Calculated properties

Q: What does r2SCAN meta-GGA give for CrIr3 in P63/mmc?
A: The volume is 13.7 Å³/atom.

Q: What does HSE06 hybrid DFT give for the (101) surface of Ag2Cu5 in I4/mmm (8.2 Å film) (remark: doubtful: it includes the strain energy of another functional's geometry)?
A: The surface energy is 1.26 J/m2.

Q: What does DFT (PBEsol) give for Fe₄Nb₂Zr₂AsP₃ in Pm?
A: The formation energy is -1.01 eV/atom.

Task: estimate the HSE06 hybrid DFT result for a (110) film of Hf2ZnIn (about 8 Å thick, with Al for the outermost In).
Answer: work function 3.88 eV

Q: What does DFT (PBEsol) give for a neutral Hf monovacancy (V_Hf) (site 3 of 5) in Al₂NbHf₅C₄ in P3m1 (calculated in a cell of 36 atoms)?
A: The mean outward shift of the defect site's first shell of neighbours is 0.104 Å and the largest shift of a host atom is 0.106 Å.

Q: What does HSE06 hybrid DFT give for a rocksalt gallium monotelluride(001) slab (t_film = 17.4 Å)?
A: The work function is 4.61 eV.

Task: estimate the DFT (PBEsol) result for a NiSrGe₂(112̄0) slab in R3̄m (t_film = 8.0 Å).
Answer: density of states within about 0.2 eV of the Fermi level 0.607 states/eV per atom

Task: estimate the PET-OMAD-S (machine-learned potential) result for AlGa₂NP₂ in P3m1.
Answer: bulk modulus 96 GPa

Q: What does r2SCAN meta-GGA give for a neutral Si-on-Al antisite (8-fold site) in Fe2AlSi in Pm-3m (32-atom cell, from the pure elements)?
A: The formation energy is -0.46 eV.

Q: What does HSE12 give for a thin (101̄0)-oriented layer of Zn₃Ni₂IrLa₃ (approximately 12 Å thick, indexed in the unit cell of the ordered structure)?
A: The work function is 2.57 eV.

Q: What does r2SCAN meta-GGA give for a (10-10) film of CoNiGe (about 11 Å thick (on the ordered crystal's own axes))?
A: The net magnetic moment is 0.47 μB/atom.

Q: What does HSE06 hybrid DFT give for a Fe₄YGe₂(100) slab in P4₂/mnm (t_film = 7.1 Å)?
A: The theoretical band gap is 0.00 eV.

Q: What does MACE-MPA-0 (machine-learned potential) give for the (100) facet of ZrS₂ (zirconium disulphide) in P2₁/m (t_film = 9.6 Å)?
A: The surface energy is 0.09 J/m2.

Task: estimate the PET-MAD-S 1.6+D3(BJ) (machine-learned potential) result for SnSiGeSe6 in C2.
Answer: formation energy -0.37 eV/atom

Q: What does r2SCAN meta-GGA give for La₆Te₃SeS₂ in C2/m?
A: The formation energy is -2.12 eV/atom.

Q: What does HSE06 hybrid DFT give for SrIn2O4 in P21/m?
A: The formation energy is -2.01 eV/atom.

Q: What does TM give for an InAg₂Au(100) slab in I4/mmm (t_film = 6.1 Å)?
A: The density of states within about 0.2 eV of the Fermi level is 0.343 states/eV per atom.

Task: estimate the HSE06 hybrid DFT result for Ta2RuNiSn2 in I-42d.
Answer: shear modulus (Hill average) 84.51 GPa, Young's modulus (Hill average) 218.8 GPa, elastic constant C11 292.0 GPa, elastic constant C12 120.9 GPa, elastic constant C13 120.2 GPa and elastic constant C33 289.7 GPa

Q: What does HSE06 hybrid DFT give for MnGe₂ in Fmmm?
A: The net magnetic moment is 0.87 μB/atom.

Q: What does DFT (PBEsol) give for SrNb₂O₆ (strontium metaniobate) in P3̄1m?
A: The theoretical band gap is 3.77 eV.
As measured, SrNb2O6 (P21/c) has a band gap of 4.18 eV (powder, UV-vis diffuse reflectance absorption edge).

Q: What does HSE06 hybrid DFT give for neutral Zn on the Ti site (Zn_Ti) in ZnNbTi₂ in P4/mmm (calculated in a cell of 32 atoms)?
A: The density of states within about 0.4 eV of the Fermi level is 0.721 states/eV per atom.

Task: estimate the HSE06 hybrid DFT result for a thin (110)-oriented layer of InAgAuY (thickness ~10 Å, Cu replacing the outermost Ag atoms).
Answer: density of states within about 0.2 eV of the Fermi level 0.364 states/eV per atom

Task: estimate the PBEsol+DMFT result for MnPt in P4/mmm.
Answer: largest lasting moment of a d shell in the paramagnet 3.768 μB and largest instantaneous moment of a d shell 3.898 μB

Q: What does DFT (PBEsol) give for Ga₅Co₆Hf in Cmmm?
A: The bulk modulus is 193 GPa.